Computed values

crystal	symmetry	case	theory	remark	result	experiment
B11 TiCu	-	-	mTASK	-	density of states within about 0.4 eV of the Fermi energy 0.521 states/eV per atom	-
ordered Mg0.5Zn0.5O	P63mc	neutral oxygen vacancy (next to 3 Mg and 1 Zn), 32-atom cell	DD-PBE0	-	theoretical largest gap near EF 3.313 eV; theoretical energy gap between occupied and unoccupied states 3.313 eV	Mg0.5Zn0.5O (alloy): band gap 4.5 eV (film, metastable solid solution)
D0c Pt3Al	-	substitutional lead on the aluminum site, 1 in 8	optB88-vdW	doubtful: it includes the strain energy of another functional's geometry	substitution energy 3.42 eV	-
Sn4GeS4Se6	P3m1	neutral antisite selenium on the tin sublattice (site 2 of 4), 45-atom cell	r2SCAN+D3(BJ)	-	mean outward relaxation of the nearest neighbours around the defect -0.036 angstrom; largest displacement of a host atom 0.043 angstrom	-
Nb6SnSe8	P-3	Br substituting for Se (6-fold site), 1 in 16	hybrid DFT (HSE06)	doubtful: the average over energy may be far from the value at the Fermi level itself, and can even change the other way	density of states within about 0.4 eV of the Fermi energy 0.199 states/eV per atom	-
La5IrGa2	Pbam	(010) surface, 12.1 Å film	hybrid DFT (HSE06)	-	theoretical band gap 0.00 eV	-
La3Ir2	R-3	-	DFT (r2SCAN)	-	density of states within about 0.4 eV of the Fermi energy 0.770 states/eV per atom	-
YAlCO	P63mc	(11-20) surface, 3.4 Å film	hybrid DFT (HSE06)	-	theoretical band gap 2.18 eV	-
Hf4ZrC4	I4/m	substitutional phosphorus on the carbon site, 1 in 16	MS-PBEl	-	density of states within about 0.4 eV of the Fermi energy 0.285 states/eV per atom	-
Ti3Se4	P63/m	substitutional carbon on the selenium site (6-fold site), 1 in 16	BEEF-vdW	doubtful: the average over energy may be far from the value at the Fermi level itself, and can even change the other way	density of states within about 0.4 eV of the Fermi energy 0.652 states/eV per atom	-
CuSiO3	Pmma	-	r2SCAN0	not the ground state; doubtful	theoretical largest gap near EF 5.402 eV	CuSiO3 (dehydrated dioptase, R-3): band gap 3.52 eV (powder, 300 K, UV-VIS reflectance)
SrSnGeO5	C2/c	neutral Sn vacancy, 32-atom cell, from the pure elements	hybrid DFT (HSE06)	doubtful: it includes the strain energy of another functional's geometry	energy of formation 12.62 eV	-